{"compound": "Al3N2P", "space_group": "Imm2, No. 44", "method": "DFT-PBEsol", "heat of formation [eV atom⁻¹]": -1.01}
{"compound": "RbS2Y", "space_group": "R-3m, No. 166", "method": "DFT (LDA)", "V/N [A^3/atom]": 25.5, "measured": "volume = 26.95 Å³/atom (302 K, diffraction)"}